Simulation summary

1. 1T-PdSe₂: r²SCAN electronic density of states near the Fermi level (within about 0.2 eV) 0.377 states/eV per atom, Fermi velocity averaged over the Fermi surface 4.977 10⁵ m/s
2. sodium mercury bismuth sulfide NaHgBiS₄ in I4̄: GGA-PBEsol E_f -0.19 eV/atom
3. Zn₅SSe₄ in I4̄m2: HSE03 computed E_gap 2.36 eV; vs measured: ZnS0.2Se0.8 (P63mc): band gap 2.84 eV (nanostructure, UV-vis absorption edge)
4. Y-Au-Ga compound Y₂Au₂Ga in Cmmm: HSEsol electronic density of states near the Fermi level (within about 0.2 eV) 0.441 states/eV per atom
5. SrNi2Si2 in I4/mmm, -1.2% biaxial strain in the (001) plane: GGA-PBEsol average volume per atom 16.0 Å³/atom
6. beryllium zinc telluride BeZn₃Te₄ in P4̄3m, -3% isotropic strain within the (001) plane: CAM-B3LYP computed smallest direct gap 5.059 eV
7. SnPtS2Se2 in P-6m2: r²SCAN+rVV10 electronic density of states near the Fermi level (within about 0.2 eV) 0.460 states/eV per atom
8. Be₄SO₃ in Amm2, -2% isotropic strain within the (001) plane: r²SCAN+D3(BJ) min. optical phonon freq. at Γ (imag. as negative) 141.2 cm⁻¹, average high-frequency dielectric constant 3.707, static refractive index n(0) averaged over directions 1.925
9. Co-Ni-Ag-Cu compound CoNiAgCu in Pmm2: MS-B86bl average volume per atom 12.7 Å³/atom
10. Ge4PbC3 in P3m1, on the lattice of Ge4SnC3: GFN1-xTB (tight binding) (remark: without LO-TO splitting) highest-frequency Γ mode without LO–TO splitting 890 cm⁻¹
11. SrCaIr2Fe2Si4 in C222: PET-OMat-S (machine-learned potential) G_H 71.43 GPa, isotropic Young's modulus in the Voigt–Reuss–Hill (VRH) scheme 172.9 GPa, polycrystalline Poisson's ratio ν (Hill average) 0.211, polycrystalline longitudinal sound velocity 5.187 km/s, transverse sound velocity v_t of the polycrystalline aggregate 3.140 km/s, Debye temperature derived from elastic moduli 402.9 K
12. Ga₂InBAs₄ in R3m, -1.6% isotropic strain within the (0001) plane: v2-sregTM computed E_gap 0.00 eV
13. Ag₂SrSeTe in P3m1: HSE computed smallest direct gap 1.206 eV
14. Ag3Te2 in P-3m1: HISS electronic density of states near the Fermi level (within about 0.2 eV) 0.376 states/eV per atom
15. niobium titanium ruthenium carbide NbTiRuC in P6̄m2: SCAN+rVV10 E_f -0.57 eV/atom
16. Ti-Ru compound Ti₂Ru in P3̄m1: HSE average volume per atom 15.1 Å³/atom
17. SnBaK₄Se₂Te₂ in Pm: PBEsol+D3(BJ) computed E_gap 1.10 eV
18. MoSSe in P2₁/m: rVV10 (remark: without LO-TO splitting) highest-frequency Γ mode without LO–TO splitting 425 cm⁻¹; vs measured: MoSSe (P3m1): highest zone-centre phonon 442 cm⁻¹ (film, 1 layer, 10 K, Raman)
19. PtGe₃Se₄Te₄ in Cm: rVV10 electronic density of states near the Fermi level (within about 0.4 eV) 0.547 states/eV per atom, G_H 10.54 GPa, isotropic Young's modulus in the Voigt–Reuss–Hill (VRH) scheme 28.49 GPa, highest Γ-point phonon frequency of the simulation cell 186.6 cm⁻¹, polycrystalline Poisson's ratio ν (Hill average) 0.351, polycrystalline longitudinal sound velocity 2.638 km/s
20. nickel tin arsenide Ni₆SnAs in P4/mmm: HSE (remark: doubtful: it includes the strain energy of another functional's geometry) E_f -0.15 eV/atom
21. CuB₂O₄ in C2/c: PBEsol+SOC (remark: not the ground state) largest on-site spin moment 0.631 Bohr magnetons, magnitude of the largest atomic orbital magnetic moment 0.112 Bohr magnetons
22. Al₂B₂NAs₃ in Cm: GGA-PBEsol electronic density of states near the Fermi level (within about 0.2 eV) 0.191 states/eV per atom
23. AgCuTl2S4 in I-4: r²SCAN density 6.141 g/cm^3, mean nearest-neighbor separation 2.396 Å, lattice parameter along the a axis 5.737 Å, cell parameter along the c axis 11.64 Å, ⟨d_NN⟩ (Tl site, 4-fold coordination) 2.588 Å
24. gallium aluminum antimonide Ga₅Al₃Sb₈ in Amm2: TM (remark: doubtful: it includes the strain energy of another functional's geometry) E_f -0.06 eV/atom